Simulation summary

According to DFT (PBE), tetragonal CuTa2 [P4/mmm, No. 123] (remark: without LO-TO splitting) has a highest zone-center phonon of 232 cm-1.
According to DFT (PBE), MgSiN2 [P3m1] (+1% biaxial strain in the (0001) plane) (remark: without LO-TO splitting) has a highest zone-center phonon of 1016 cm-1. Experiment gives unstrained MgSiN2 (wurtzite-derived orthorhombic, Pna21) a highest zone-centre phonon of 1026 cm⁻¹ (powder, Raman).